DFT results

According to HISS, the (110) surface of Fe4CoSi (P4/mmm) (7.9 Å film) (remark: doubtful: it includes the strain energy of another functional's geometry) has a surface energy σ of 1.70 J/m2.
According to GGA-PBEsol, the IrNi$_5$Zn$_4$ (110) surface (#123) (film thickness 7.4 Å) has a density of states within about 0.2 eV of the Fermi energy of 0.723 states/eV per atom.
At the r2SCAN+rVV10 level, GaS (gallium monosulfide) (#166) shows a calculated largest E$_g$ near the Fermi energy of 1.943 eV and a calculated energy gap between occupied and unoccupied states of 1.943 eV. When GaS (3-layer polytype, R-3m) is measured, the band gap is 2.55 eV (film, room-temperature photoluminescence).
At the LDA level, the ordered Zr$_{0.6}$Ti$_{0.4}$N (010) surface (#71) (film thickness 4.4 Å) shows a WF of 3.06 eV.
According to HSE, the point defect Ga$_{Cd}$ in Cd$_2$ZnO$_3$ (#44) (substituted fraction x = 1/10) has a substitution energy of -1.96 eV.
According to LDA, the IrPTe (001) surface (#198) (film thickness 15.1 Å) has an electron affinity of 4.89 eV.
At the HSE level, the point defect O$_{i}^{0}$ in In$_3$N$_2$P (#9) (relative to the pure elements, supercell of 36 atoms) (remark: doubtful: it includes the strain energy of another functional's geometry) shows a ΔE$_f$ of -0.87 eV.
At the HSE level, Cd4Hg6Se4TeS5 (Pm) (remark: doubtful: it includes the strain energy of another functional's geometry) shows an excess enthalpy over a mechanical mixture of R3m Cd$_2$Hg$_3$Se$_2$Te$_3$ and R3m Cd$_2$Hg$_3$Se$_2$S$_3$ of 19.19 meV per atom.